Calculated properties

formula, space group, system, method, remark, result, measured
Cd6S5Se, P3m1, "neutral Li interstitial, 36-atom cell, from the pure elements", GGA-PBEsol, -, defect formation energy -0.11 eV, -
InGaAl4P6, P3m1, -, GFN1-xTB (tight binding), -, mean atomic volume 22.4 Å3/atom, -
GeSiO4, Cmmm, "(010) surface, 6.1 Å film", HSE06@PBE, -, ionization energy 9.33 eV, -
trigonal ordered CdSe0.5Te0.5, P3m1, "(11-20) surface, 4.4 Å thick layer", GGA-PBEsol, -, calculated Eg 2.20 eV, -
monoclinic ZrSiC2, Cm, -, GGA-PBEsol, -, mean atomic volume 12.7 Å3/atom, -
tetragonal scandium orthotantalate, I-4m2, -, GGA-PBEsol, -, cell parameter a 3.923 Å; c-axis length 10.18 Å, -
trigonal Ge3Si2C, P3m1, "neutral V_{C} center, periodic cell with 24 atoms", rSCAN, -, density of states within about 0.4 eV of the Fermi energy 0.138 states/eV per atom, -
tetragonal ordered Rb0.5Na0.5F, P4/mmm, -, HSE06@PBE, -, calculated Eg 6.85 eV, -
tetragonal TiGeSb, P4/nmm, "(100) surface, 5.5 Å thick layer", GGA-PBE, -, work function Φ 4.25 eV, -
tetragonal indium(II) telluride, I4/mmm, biaxially strained by +1% in the (001) plane, LDA, -, cell parameter a 4.341 Å; c-axis length 6.073 Å, -
HfZr2N3, I4/mmm, "(001) surface, 13.8 Å film", MACE-MPA-0 (machine-learned potential), -, E_surf 1.38 J/m^2, -
monoclinic ordered NiGe0.5Si0.5, P2_1/m, -, GGA-PBE, -, E_form -0.39 eV atom⁻¹, -
Al2O3, P3121, "(0001) surface, 8.3 Å film", r²SCAN, -, calculated minimum direct band gap 4.296 eV, bulk Al2O3 (R-3c): band gap = 9.0 eV
tetragonal NiW intermetallic, P4/mmm, "(110) surface, 11.2 Å thick layer", r²SCAN, doubtful, density of states within about 0.2 eV of the Fermi energy 0.848 states/eV per atom, -
Hf4TiCN4, Cm, "neutral N vacancy (site 1 of 4), 30-atom cell, from the pure elements", MACE-MPA-0 (machine-learned potential), -, defect formation energy 3.26 eV, -
trigonal Mg3SSe2, P3m1, "(11-20) surface, 4.2 Å thick layer", HSE06@PBE, -, conduction band minimum below the vacuum level 3.04 eV, -